DFT results

beta-Si3N4 [P63/m] (at 5 GPa) was studied in HSE06@PBE, where its theoretical direct band gap equals 6.106 eV. Experiment gives Si3N4 (γ, spinel, Fd-3m) at ambient pressure a band gap of 5.05 eV (direct).

Hf3ZrO8 [Amm2] (+1.6% uniaxial strain along [100], other dimensions held) was studied in PBE, where its theoretical direct band gap equals 4.375 eV.

LiBaB3S6 [Cc] (+3% biaxial strain in the (001) plane) was studied in LDA, where its theoretical direct band gap equals 2.776 eV.

Y$_2$InGaO$_6$ [P-6m2] was studied in r²SCAN, where its theoretical direct band gap equals 3.178 eV.

LiBSe$_2$ [P3m1] was studied in HSE06, where its theoretical direct band gap equals 0.825 eV.

Within GW (G₀W₀@PBEsol), zincblende beryllium selenide (+2% uniaxial strain along [110]) is found to have a theoretical direct band gap of 5.536 eV. Measurements on unstrained BeSe (zincblende, F-43m) find a smallest direct gap of 5.5 eV (direct gap at zone centre).

TiGeO$_4$ [P-4m2] was studied in HSE06, where its theoretical direct band gap equals 3.584 eV.

Within HSE06+D3(BJ)-ATM, HfZrTi$_2$O$_8$ [Pmm2] (+3.6% uniaxial strain along [001], other dimensions held) is found to have a theoretical direct band gap of 3.739 eV.

GeSiN$_2$O [Cc] was studied in PBEsol, where its theoretical direct band gap equals 3.633 eV.

Within PBE0, RbMnSb [P4/nmm] is found to have a theoretical direct band gap of 2.401 eV and a maximum local spin moment of 4.306 Bohr magnetons. Measurements on it find an ordered moment of 4.22 μB (powder, for Mn, 9.9 K, neutron diffraction).

calcium titanate [R3m] (on the lattice of SrTiO3) was studied in B3LYP, where its theoretical direct band gap equals 4.926 eV. Experimentally, unstrained CaTiO3 (orthorhombic perovskite, Pnma) has a smallest direct gap of 3.5 eV (Gamma-Gamma, approximate).

Within PBE, BiAlO3 [R3m] is found to have a theoretical direct band gap of 2.913 eV.

BaSrZrHfO$_6$ [Pmmm] (at 5 GPa) was studied in PBEsol, where its theoretical direct band gap equals 3.480 eV.

Within LDA, a nanosheet of Zr$_3$SSe$_5$ (on the lattice of Pt3SSe5) is found to have a theoretical direct band gap of 0.352 eV.

Within HSEsol, PbSn$_4$Te$_5$ [I4/mmm] (+3% biaxial strain in the (100) plane) is found to have a theoretical direct band gap of 0.348 eV.

Within HSE06@PBE, ordered Mg$_{0.5}$Zn$_{0.5}$Se [R3m] (+1.5% uniaxial strain along [11-20], other dimensions held) is found to have a theoretical direct band gap of 2.538 eV.

Within PBE+D3, 4H-cadmium iodide is found to have a theoretical direct band gap of 2.402 eV. In experiments on it, the smallest direct gap is 3.8 eV (at an unstated temperature, by optical reflectivity, on a single crystal).

Within HSEsol, Ba$_2$ScSbO$_6$ [P4/mmm] is found to have a theoretical direct band gap of 2.238 eV. Measurements on Ba2ScSbO6 (Fm-3m) find a band gap of 4.2 eV (powder, diffuse reflectance).

Ba$_2$SI$_2$ [Ibam] was studied in HSE06@PBE, where its theoretical direct band gap equals 3.702 eV.

Within r²SCAN, LiHS [Ama2] is found to have a theoretical direct band gap of 3.944 eV.

Within HSE06, TlRbSn$_2$I$_6$ [P4/mmm] is found to have a theoretical direct band gap of 0.953 eV.

Within HSE06@PBE, ruthenium monosilicide [F-43m] is found to have a theoretical direct band gap of 0.401 eV. In experiments on RuSi (P213), the band gap is 0.31 eV (activated resistivity).

Within PBE, MgAs$_2$O$_6$ [Cmmm] (remark: doubtful: the gap is so narrow that the bands may be crossed or inverted) is found to have a theoretical direct band gap of 0.077 eV.

tetragonal zirconium oxysulfide (+2% biaxial strain in the (001) plane) was studied in GW (G₀W₀@PBE), where its theoretical direct band gap equals 1.956 eV.